[r2SCAN] ZrHfSrBaO6 (P2/m, monoclinic), at 4 GPa: effective mass of electrons = 0.52 mₑ
[AM05] rocksalt BaS (Fm-3m, cubic), uniaxially strained by -1% along [110]: average volume per atom = 32.3 A^3/atom [measured: unstrained BaS (Fm-3m): volume 32.58 Å³/atom (diffraction)]
[LDA] AgCuAu2 (P4/mmm), on the lattice of AgCuZn2: density of states within about 0.2 eV of the Fermi energy = 0.271 states/eV per atom, mean carrier speed at the Fermi energy = 11.84 10⁵ m/s
[PBE] ordered Sc0.5Ga0.5N (P3m1, trigonal): average volume per atom = 13.2 A^3/atom
[RPBE+D3] InB3Sb4 (P-43m, cubic): min. optical phonon freq. at Γ (imag. as negative) = 68.72 cm⁻¹
[PBE0@PBE] SiO2 (Fd-3m, cubic), (111) biaxial strain, ε = +1%: calculated direct band gap = 7.883 eV [measured: unstrained SiO2 (P42/mnm): optical gap 8.75 eV (single crystal, 290 K, optical absorption threshold)]
[LDA] Rb2Te (rubidium telluride) (P63/mmc, hexagonal), at 1.5 GPa: calculated direct band gap = 1.614 eV
[PBE+U] SnV4O12 (tin vanadium oxide) (C2, monoclinic): average volume per atom = 15.8 A^3/atom
[PBE] RuNi2Si6 (ruthenium nickel silicide) (I4/mmm, tetragonal), at 4.5 GPa: density of states within about 0.2 eV of the Fermi energy = 0.279 states/eV per atom
[MACE-MPA-0 (machine-learned potential)] YSc3AlN5 (yttrium scandium aluminum nitride) (Imm2, orthorhombic), (010) biaxial strain, ε = +2.4%: average volume per atom = 12.0 A^3/atom
[GFN1-xTB (tight binding)] 2H-WSe2 (P63/mmc, hexagonal), (0001) biaxial strain, ε = -1%: average volume per atom = 18.5 A^3/atom [measured: unstrained WSe2 (P63/mmc): volume 20.26 Å³/atom (diffraction)]
[MACE-MPA-0 (machine-learned potential)] TiCrC2 (titanium chromium carbide) (P4/mmm, tetragonal) (remark: not the ground state): bulk modulus B_0 = 263 GPa